Simulation summary

When AlInS3 in Cmc21, #36 is calculated with MACE-MPA-0+D3(BJ) (machine-learned potential), the formation energy from the elements is -0.9 eV/atom.

We ran HSE on an Au4Si(110) slab in I-42m, #121 (t_film = 8.0 Å) and found that its computed band gap Eg is 0.0 eV.

When ordered Cd0.8Zn0.2Se in R3m, #160 is calculated with Stillinger-Weber (force field) (remark: without LO-TO splitting), the highest optical phonon frequency at Γ is 310 1/cm.

We ran r2SCAN+rVV10 on a Pb dopant on a Te site (site 3 of 3) in alpha-As2Te3 (1 out of 18) and found that its substitutional energy is 0.5 eV.

We ran DD-r2SCANH on a Sn dopant on a Si site in HfSi2O6 in C2/c, #15 (25% Sn-doped) and found that its computed widest band gap in the vicinity of the Fermi level is 7.931 eV and its computed energy gap between occupied and unoccupied states is 7.931 eV.

When Li substituting for Ag (5-fold site) in Ag2HPO4 in P3112 (1 in 6) is calculated with r²SCAN, the lattice parameter a is 6.395 Å, the lattice parameter c is 8.583 Å, the average of the 2 shortest interatomic distances from the doping site is 1.975 Å and the relative variation of the volume per atom is -3.130 %.

We ran EAM (force field) on an AlCo5(10-10) slab in P-62m, #189 (t_film = 3.7 Å) and found that its specific surface energy is 2.3 J m-2.

When NiRuWSi3 in R3m, #160 is calculated with MACE-MPA-0 (machine-learned potential), the formation energy from the elements is -0.2 eV/atom.

We ran N12 on a neutral Ti monovacancy (site 2 of 2) in RuVTi2O6 in R3, #146 (40-atom simulation cell) and found that its electronic DOS in a window of about ±0.4 eV centered on the Fermi energy is 0.462 states/eV per atom, its spin polarisation in the vicinity of the Fermi level is 63.54 %, its net μ_spin per cell is 7.998 Bohr magnetons and its highest spin moment of any atom is 1.823 Bohr magnetons.

When a FeSb2(001) slab in Pnnm, #58 (t_film = 6.2 Å) is calculated with LDA (remark: doubtful: the average over energy may be far from the value at the Fermi level itself, and can even change the other way), the electronic DOS in a window of about ±0.2 eV centered on the Fermi energy is 0.972 states/eV per atom.

When Ti6NO in P-31c, #163 is calculated with r2SCAN+D3(BJ) (remark: doubtful: it includes the strain energy of another functional's geometry), the formation energy from the elements is -1.3 eV/atom.

We ran r²SCAN on PtLaAs in P63/mmc, #194 and found that its lattice parameter a is 4.376 Å and its lattice parameter c is 16.30 Å.

When neutral antisite Hf on the Ga sublattice (next to 8 Ga and 4 Zr) in ordered Hf0.5Zr0.5Ga3 in P4/mmm, #123 (32-atom simulation cell) is calculated with HSE, the electronic DOS in a window of about ±0.4 eV centered on the Fermi energy is 0.309 states/eV per atom.

We ran SevenNet-0 (machine-learned potential) on a Ru dopant on an Al site (4-fold site) in Al2Ca2O5 in Ima2, #46 (1 out of 8) and found that its substitutional energy is 7.3 eV.

When Mo substituting for W in Zn3WN4 in Pmn21 (1 in 4) is calculated with HSE, the computed widest band gap in the vicinity of the Fermi level is 3.682 eV and the computed energy gap between occupied and unoccupied states is 3.682 eV. Experimentally, undoped Zn3WN4 (Pmn21) has a band gap of 4.0 eV (powder, diffuse reflectance).

When Zn3SSeTe in Imm2 is calculated with PET-OMAD-S (machine-learned potential), the bulk modulus is 60 GPa.

When Ge substituting for Cu in chalcopyrite CuAlS2 in I-42d (1 in 10) is calculated with HSE, the computed widest band gap in the vicinity of the Fermi level is 1.700 eV, the computed energy gap between occupied and unoccupied states is 0.562 eV, the net μ_spin per cell is 1 Bohr magnetons and the highest spin moment of any atom is 0.294 Bohr magnetons. Experimentally, undoped CuAlS2 (chalcopyrite, I-42d) has a band gap of 3.5 eV (298 K).

When the (001) surface of W2Mo in I4/mmm (9.4 Å film) is calculated with HSE03 (remark: doubtful: it includes the strain energy of another functional's geometry), the specific surface energy is 4.5 J m-2.

When a Pt dopant on a Pd site (next to 8 Pd and 4 Sn) in SnAgPd2 in P4/mmm, #123 (1 out of 16) is calculated with r²SCAN, the lattice parameter a is 3.998 Å, the lattice parameter c is 8.453 Å, the average of the 12 shortest interatomic distances from the doping site is 2.840 Å and the relative variation of the volume per atom is 0.062 %.

When In3Ti9O2 in P-3m1, #164 is calculated with mBEEF, the electronic DOS in a window of about ±0.4 eV centered on the Fermi energy is 0.997 states/eV per atom.

When a sheet of Li2H6PtO6 in P-3 (2 layers) is calculated with HSE06+D3, the conduction band minimum below the vacuum level is 0.8 eV.

We ran HSE on a Ni2CoMo3Si3(010) slab in Imm2, #44 (t_film = 6.1 Å) (remark: doubtful: it includes the strain energy of another functional's geometry) and found that its specific surface energy is 2.0 J m-2.

We ran HSE on a C dopant on a N site (next to 2 Ti and 4 Zr) in TiZr4HfN6 in Pm, #6 (1 out of 12) and found that its substitutional energy is 1.3 eV.

When Ag3Au in C2/m, #12 is calculated with r²SCAN, the lattice parameter a is 9.613 Å, the b-axis lattice constant is 2.900 Å, the lattice parameter c is 5.043 Å, the crystallographic density Dx is 12.47 g/cm3, the mean nearest-neighbour distance is 2.890 Å and the conventional unit-cell parameter β is 99.60 deg.

When an ordered Sr0.375Ca0.625(11-20) slab in R-3m, #166 (t_film = 4.0 Å) is calculated with HSE, the work function Φ is 2.7 eV.

When Pb substituting for Pd in Pd2TeSe6 in P-31m (1 in 6) is calculated with GGA-PBEsol, the electronic DOS in a window of about ±0.4 eV centered on the Fermi energy is 0.498 states/eV per atom.

We ran r2SCAN+D3(BJ) on a neutral H interstitial defect in VRbOBr4 in C2, #5 (28-atom supercell, referenced to the pure elements) and found that its E_f is -0.4 eV.

We ran SCAN+rVV10 on a ZnLiNaO2(100) slab in C2/m, #12 (t_film = 21.1 Å) and found that its valence band maximum below the vacuum level is 4.2 eV.

When an In2ScY2(100) slab in P4/mbm, #127 (t_film = 3.9 Å) is calculated with GGA-PBEsol, the specific surface energy is 1.4 J m-2.

We ran PET-MAD-S 1.6 (machine-learned potential) on an As dopant on a Ge site in Ta2Hf3Ge3 in P63/mcm, #193 (1 out of 12) and found that its substitutional energy is -0.3 eV.

We ran r²SCAN on a Fe dopant on a Nb site (site 2 of 2) in Nb2HfSi2C5 in Cm, #8 (1 out of 6) and found that its electronic DOS in a window of about ±0.4 eV centered on the Fermi energy is 0.265 states/eV per atom, its spin polarisation in the vicinity of the Fermi level is -14.30 %, its net μ_spin per cell is 4.087 Bohr magnetons and its highest spin moment of any atom is 3.188 Bohr magnetons.

We ran PET-OMat-S (machine-learned potential) on In3Pt2Ca3 in P-62m, #189 and found that its Voigt–Reuss–Hill shear modulus is 15.90 GPa, its E_VRH is 42.54 GPa, its elastic modulus C11 is 72.34 GPa, its elastic modulus C12 is 42.98 GPa, its elastic modulus C13 is 35.78 GPa and its elastic modulus C33 is 42.61 GPa.